Q: What does DFT-PBE give for MgCd3O4 (space group P3m1, trigonal)?
A: The incompressibility is 95 GPa.

Q: What does SevenNet-l3i5 (machine-learned potential) give for Hf2PtNiSi4 (space group Pm)?
A: The incompressibility is 101 GPa.

Q: What does PET-MAD-S 1.6 (machine-learned potential) give for SnSi3C4 (space group Cm, monoclinic)?
A: The incompressibility is 199 GPa.

Task: estimate the PET-OMAD-S (machine-learned potential) result for wurtzite cadmium selenide (space group P63mc, hexagonal).
Answer: incompressibility 51 GPa
Measurements on it find a bulk modulus of 53 GPa (wurtzite).

Task: estimate the MACE-MPA-0 (machine-learned potential) result for Sc3Al2InN6 (space group C2/m).
Answer: incompressibility 203 GPa

Task: estimate the r²SCAN+D3(BJ) result for wurtzite zinc selenide.
Answer: incompressibility 68 GPa
When ZnSe (zincblende, F-43m) is measured, the bulk modulus is 62 GPa (ultrasonic).

Q: What does DFT-PBEsol give for Nb (space group Im-3m)?
A: The incompressibility is 184 GPa.
When Nb (Im-3m) is measured, the bulk modulus is 170.7 GPa (bcc, 298 K).

Q: What does DFT (LDA) give for Al4P3N (space group P-43m)?
A: The incompressibility is 106 GPa.